Calculations on tetragonal SiS2 (I-42d) (-0.8% biaxial strain in the (100) plane) with MACE-MPA-0 (machine-learned potential) yield an atomic volume of 22.9 Å³/atom. Experiment gives unstrained SiS2 (I-42d) a volume of 21.34 Å³/atom (diffraction).

With MACE-MPA-0 (machine-learned potential), we obtain for TiAuAl intermetallic (P-62m) an atomic volume of 16.7 Å³/atom.

With LDA, we obtain for B2 CoAl (Pm-3m) (+3% biaxial strain in the (111) plane) an atomic volume of 11.4 Å³/atom.

With HISS, we obtain for the lanthanum nickel oxide LaNiO$_{4}$ (P-1) an atomic volume of 12.8 Å³/atom.

Calculations on MgBeZn4Se6 (P3m1) with PET-OMat-S (machine-learned potential) yield an atomic volume of 23.1 Å³/atom.

Calculations on ordered Ga$_{0.25}$Al$_{0.75}$Sb$_{0.25}$As$_{0.75}$ (Pmm2) with PBEsol yield an atomic volume of 24.2 Å³/atom.

Calculations on Sn3SiGe4 (Pmm2) (at 1.5 GPa) with HSE06 yield an atomic volume of 26.2 Å³/atom.

With PBEsol, we obtain for ordered Hg$_{0.5}$Cd$_{0.5}$S$_{0.5}$Te$_{0.5}$ (R3m) an atomic volume of 29.5 Å³/atom.